First-principles data

| Compound | Space group | Case | Method | Calculated largest energy gap near the Fermi level [eV] | Calculated HOMO-LUMO energy gap ΔEHL [eV] | lab value |
|---|---|---|---|---|---|---|
| Al₄Ga₃P₂As₅ | R3m, rhombohedral | neutral point defect Gaᵢ, supercell size: 56 atoms | DFT (PBEsol) | 0.673 | 0.000 | - |
| Hg₂SiTe₄ | I4̄, tetragonal | point defect Ga(Si), 1 out of 5 | BEEF-vdW | 0.603 | 0.000 | - |
| Al₃In₄Sb₇ | Imm2, orthorhombic | - | r2SCAN+rVV10+SOC | 0.586 | 0.586 | - |
| CuKO | I4/mmm, tetragonal | - | HSE06 hybrid DFT | 2.934 | 2.934 | - |
| InGa4AlP6 | C2 | Mg substituting for In, 1 in 4 | HSE06 hybrid DFT | 2.244 | 0.000 | - |
| strontium stannate | R3̄c, rhombohedral | point defect Sb(Sn), 1 out of 8 | HSE06 hybrid DFT | 2.901 | 0.000 | undoped SrSnO3 (Pnma): optical gap 4.1 eV (roughly, an indirect gap, at an unstated temperature) |
| HgAg₂GeSe₂Te₂ | C2, monoclinic | point defect Zn(Ag), 1 out of 8 | HSE06 hybrid DFT | 0.263 | 0.000 | - |
| In₇As₄Sb₃ | R3, rhombohedral | point defect Ge(As) (site 2 of 2), 1 out of 8 | HSE06 hybrid DFT | 0.202 | 0.000 | - |